Simulation summary

Ta2WReS8 in Pmm2
functional: PBE+D3(BJ)
a: 3.206 angstrom
lattice parameter b: 12.00 angstrom
unit cell dimension c: 5.560 angstrom

Ga2AlAs2Sb in P3m1
functional: DFT (r2SCAN)
a: 4.123 angstrom
unit cell dimension c: 10.11 angstrom

In₂PAs in R3m
functional: DFT (PBE)
a: 4.294 angstrom
unit cell dimension c: 21.05 angstrom
crystallographic density Dx: 4.972 g/cm^3
average nearest-neighbor distance ⟨dNN⟩: 2.608 angstrom
shortest interatomic distance d_min: 2.584 angstrom

TaNb3N4 in Imm2
functional: DFT (PBEsol)
a: 2.954 angstrom
lattice parameter b: 11.03 angstrom
unit cell dimension c: 5.118 angstrom
crystallographic density Dx: 10.27 g/cm^3
average nearest-neighbor distance ⟨dNN⟩: 2.186 angstrom
shortest interatomic distance d_min: 2.178 angstrom

Ga₄PAs₂Sb in I4̄, substitutional Sn impurity at the Sb site (SnSb), 1 in 4
functional: DFT (PBEsol)
a: 5.697 angstrom
unit cell dimension c: 11.52 angstrom
average nearest-neighbor distance at the 4-coordinate dopant site: 2.593 angstrom
relative variation of the volume per atom: 0.094 %

Ga₆P₃AsSb₂ in Pm, substitutional Si impurity at the P site (SiP) (site 2 of 3), 1 in 6
functional: DFT (PBEsol)
a: 7.059 angstrom
lattice parameter b: 3.963 angstrom
unit cell dimension c: 9.941 angstrom
average nearest-neighbor distance at the 4-coordinate dopant site: 2.392 angstrom
relative variation of the volume per atom: 0.101 %

chalcopyrite silver aluminium diselenide, substitutional Zn impurity at the Al site (ZnAl), 1 in 8
functional: DFT (PBE)
a: 6.028 angstrom
unit cell dimension c: 11.13 angstrom
average nearest-neighbor distance at the 4-coordinate dopant site: 2.469 angstrom
relative variation of the volume per atom: 0.022 %

Au2InSnBi2 in R3m, As substituting for Bi (site 1 of 2), 25% As
functional: DFT (PBEsol)
a: 4.672 angstrom
unit cell dimension c: 23.99 angstrom
average nearest-neighbor distance at the 4-coordinate dopant site: 2.825 angstrom
relative variation of the volume per atom: -3.791 %

SnGeO₄ in Cmmm
functional: DFT (PBEsol)
a: 6.450 angstrom
lattice parameter b: 6.559 angstrom
unit cell dimension c: 3.056 angstrom

CdZnSe₂ in P6₃mc, substitutional Br impurity at the Se site (BrSe) (next to 1 Cd and 3 Zn), under -1.5% of biaxial strain in the (0001) plane (on the ordered crystal's own axes), 1 in 16
functional: DFT (PBEsol)
a: 4.068 angstrom
unit cell dimension c: 14.02 angstrom
average nearest-neighbor distance at the 4-coordinate dopant site: 2.727 angstrom
relative variation of the volume per atom: 1.442 %

Cu₂InGaS₄ in I4̄
functional: DFT (PBE)
a: 5.486 angstrom
unit cell dimension c: 10.97 angstrom

cuprite red copper oxide
functional: DFT (PBEsol)
remark: doubtful
a: 4.252 angstrom
measured: a = 4.2 Å (cubic)

sodium trivanadate in P2₁/m, substitutional Hf impurity at the vanadium site (Hf_V) (5-fold site), 8.33% Hf
functional: DFT (PBEsol)
a: 7.369 angstrom
lattice parameter b: 3.599 angstrom
unit cell dimension c: 12.23 angstrom
average nearest-neighbor distance at the 5-coordinate dopant site: 2.018 angstrom
relative variation of the volume per atom: 2.272 %

B2 YCu, substitutional La impurity at the Y site (LaY), 3.7% La
functional: DFT (PBEsol)
a: 3.425 angstrom
average nearest-neighbor distance at the 8-coordinate dopant site: 3.040 angstrom
relative variation of the volume per atom: 0.178 %

rutile GeO2 in P42/mnm, Bi substituting for Ge, 1 in 8
functional: DFT (PBEsol)
a: 4.536 angstrom
unit cell dimension c: 2.973 angstrom
average nearest-neighbor distance at the 6-coordinate dopant site: 2.125 angstrom
relative variation of the volume per atom: 7.478 %

SnGe₇ in P4̄3m
functional: DFT (PBE)
a: 5.881 angstrom

HfTaC₂ in R3̄m
functional: DFT (PBE)
a: 3.216 angstrom
unit cell dimension c: 15.82 angstrom

CoNiAl₂ in P4/mmm
functional: DFT (LDA)
a: 2.798 angstrom
unit cell dimension c: 5.696 angstrom
crystallographic density Dx: 6.391 g/cm^3
average nearest-neighbor distance ⟨dNN⟩: 2.432 angstrom
shortest interatomic distance d_min: 2.426 angstrom

orthorhombic argentic fluoride
functional: r2SCAN+D3(BJ)
a: 5.206 angstrom
lattice parameter b: 5.645 angstrom
unit cell dimension c: 5.564 angstrom
crystallographic density Dx: 5.926 g/cm^3
average nearest-neighbor distance ⟨dNN⟩: 2.085 angstrom
average spacing between neighboring layers: 2.782 angstrom
measured: a = 5.568, b = 5.831, c = 5.101 Å (orthorhombic Pbca, single crystal, single-crystal X-ray diffraction, on the paper's own axes), density = 5.942 g/cm³ (293 K)

In₂PSb in P3m1
functional: DFT (PBE)
a: 4.441 angstrom
unit cell dimension c: 7.333 angstrom
crystallographic density Dx: 5.069 g/cm^3
average nearest-neighbor distance ⟨dNN⟩: 2.661 angstrom
mean separation ⟨d⟩ between phosphorus and its 4 closest neighbors: 2.651 angstrom

Pb₂TeS in C2/m
functional: DFT (PBEsol)
a: 7.558 angstrom
lattice parameter b: 4.364 angstrom
unit cell dimension c: 7.548 angstrom
crystallographic density Dx: 8.125 g/cm^3
average nearest-neighbor distance ⟨dNN⟩: 3.034 angstrom
mean separation ⟨d⟩ between tellurium and its 6 closest neighbors: 3.196 angstrom

KSrCO₃F in P6̄m2
functional: DFT (r2SCAN)
a: 5.246 angstrom
unit cell dimension c: 4.710 angstrom
crystallographic density Dx: 3.043 g/cm^3
average nearest-neighbor distance ⟨dNN⟩: 1.828 angstrom
shortest interatomic distance d_min: 1.290 angstrom
measured: a = 5.26, c = 4.696 Å

SnGeSi in P3m1
functional: DFT (PBEsol)
a: 4.163 angstrom
unit cell dimension c: 10.22 angstrom

LuRu₂Si₂ in I4/mmm, substitutional Ni impurity at the Si site (NiSi), 1 in 10
functional: DFT (PBE)
a: 4.144 angstrom
unit cell dimension c: 9.492 angstrom
average nearest-neighbor distance at the 5-coordinate dopant site: 2.431 angstrom
relative variation of the volume per atom: -0.494 %